| Crystal | Symmetry | Case | Functional | Remark | Result | experiment |
|---|---|---|---|---|---|---|
| BN | No. 42 | atomically thin sheet, 3 layers | LDA | - | electron effective mass 0.42 m_0 | - |
| Ba2CaWO6 | I4/m | neutral Ba vacancy, 40-atom cell | PBEsol | - | net μ_spin per cell 2 μ_B; highest spin magnetic moment among all atomic sites 0.122 μ_B | - |
| In₂GaNAs₂ | No. 44 | (1 0 0) facet, 3.8 Å film | PET-OMAD-S (machine-learned potential) | - | surface energy per unit area 0.39 J/m² | - |
| PbSiGe2 | P-4m2 | Ga substituting for Si, 1 in 8 | PBEsol | - | substitution energy -0.31 eV | - |
| ordered ZnS₀.₅Se₀.₅ | No. 8 | (0 1 0) facet, 7.8 Å film | PBE | - | E_vac − E_CBM 3.15 eV | - |
| TaNb2C3 | P-3m1 | - | PET-OMat-S (machine-learned potential) | - | E_f -0.56 eV/atom | - |
| FeCu3 | P4/mmm | - | PBE | - | electronic density of states near the Fermi level (within about 0.2 eV) 0.626 states/eV per atom; mean Fermi speed 4.321 10⁵ m/s; spin polarisation in the vicinity of the Fermi level -49.30 %; Hill shear modulus 54.12 GPa; Hill Young's modulus EH 144.2 GPa; elastic tensor component C11 239.6 GPa | - |
| WMoS₂Te₂ | No. 187 | substitutional Ta impurity at the Mo site, 1 in 4 | LDA | doubtful: it includes the strain energy of another functional's geometry | substitution energy -1.26 eV | - |
| ZrSiC2 | R3m | (11-20) surface, 4.9 Å film | PET-MAD-S 1.6 (machine-learned potential) | - | surface energy per unit area 1.54 J/m² | - |
| cubic Ti₂C | - | (0 0 1) facet, 6.5 Å film | SevenNet-0 (machine-learned potential) | - | surface energy per unit area 1.80 J/m² | - |
| TiSi | - | (001)-oriented film, about 10 Å thick, with Al for the outermost Si | PBE | - | electronic density of states near the Fermi level (within about 0.2 eV) 0.740 states/eV per atom; spin polarisation in the vicinity of the Fermi level -9.82 %; highest spin magnetic moment among all atomic sites 0.432 μ_B | - |
| ScNbSi₂ | No. 26 | - | PBE | - | unit cell dimension a 3.731 Å; b lattice parameter 5.187 Å; c 6.787 Å | - |
| ScZn₃ | No. 194 | (0001) facet, 8.8 Å film | PET-MAD-S 1.6 (machine-learned potential) | - | surface energy per unit area 1.31 J/m² | - |
| LiBO2 | I-42d | neutral O interstitial, 32-atom cell, from the pure elements | PBEsol | - | energy of formation 2.80 eV | - |
| orthorhombic GeS | Pnma | sheet, 3 layers | rVV10 | - | E_vac − E_CBM 3.61 eV | GeS (Pnma): electron affinity 4.11 eV (photoemission ionisation energy minus band gap) |
| Ga3AlAs4 | P3m1 | (11-20) surface, 8.0 Å film | PBEsol | - | E_vac − E_CBM 3.92 eV | - |
| LaPd₂As₂ | No. 139 | (1 0 0) facet, 8.5 Å film | SevenNet-0 (machine-learned potential) | - | surface energy per unit area 0.61 J/m² | - |
| ordered Mg₀.₅Zn₀.₅O | No. 166 | (11-20) facet, 4.6 Å film | PBE0@PBE | - | E_vac − E_CBM 3.55 eV | - |
| TiNbC₂ | No. 123 | - | PBEsol | - | V/N 10.5 Å^3/atom | - |
| Sr₂ZrTiO₆ | No. 87 | substitutional Ni impurity at the Ti site, 1 in 4 | PBE | - | theoretical widest band gap in the vicinity of the Fermi level 1.135 eV; theoretical gap between the highest occupied and lowest unoccupied levels 0.682 eV | - |
| ordered Mg₀.₂₅Hg₀.₇₅O | No. 156 | - | PBEsol | - | unit cell dimension a 3.454 Å; c 12.20 Å; theoretical density 9.094 g/cc; average nearest-neighbor distance 2.099 Å; ⟨dNN⟩ for O 2.082 Å | - |
| ordered Sc₀.₆Ga₀.₄N | No. 12 | (1 0 0) facet, 13.5 Å film | r²SCAN | - | valence band maximum below the vacuum level 4.41 eV | - |
| SnSSe | P3m1 | sheet, 1 layer | r²SCAN+rVV10 | doubtful | valence band maximum below the vacuum level 6.60 eV | - |
| Bi₄Sb₄Te₅Se₇ | No. 10 | - | PBE+D3(BJ) | - | E_f -0.27 eV/atom | - |
| Bi₃SbSe₃Te₃ | No. 8 | (0 1 0) facet, 6.3 Å film | PBEsol | - | work function φ 4.90 eV | - |
| In₃Ga₂AlP₆ | No. 5 | (1 0 0) facet, 18.0 Å film | SevenNet-l3i5 (machine-learned potential) | - | surface energy per unit area 0.62 J/m² | - |
| ScGaIn₂O₆ | No. 146 | - | SCAN | doubtful: it includes the strain energy of another functional's geometry | mixing energy relative to ScInO₃ and GaInO₃ in the R3c structure 3.836 meV/atom | - |
| CuPt-ordered Ga₀.₅Al₀.₅As | No. 160 | (11-20) facet, 10.1 Å film | PBEsol | - | surface energy per unit area 0.76 J/m² | - |
| tetragonal SrHfO3 | I4/mcm | (100) surface, 11.4 Å film | PBEsol | - | E_vac − E_CBM 2.17 eV | - |
| Mo₃AlC₂ MAX phase | - | substitutional Pb impurity at the Al site, 12.5% Pb | r²SCAN | doubtful: the cells may differ in a second way, such as a distortion that only some of them made, so their differences needn't come from the stated change | electronic density of states near the Fermi level (within about 0.4 eV) 0.575 states/eV per atom | - |
| rock-salt NaCl | Fm-3m | (110) surface, 4.0 Å film | HSE06@PBE | - | theoretical bandgap 5.77 eV | bulk NaCl (cubic, Fm-3m): band gap 8.8 eV |
| orthorhombic RuB₂ | - | neutral B on the Ru site, 24-atom cell, Ru-rich | PBEsol | - | energy of formation 4.76 eV | - |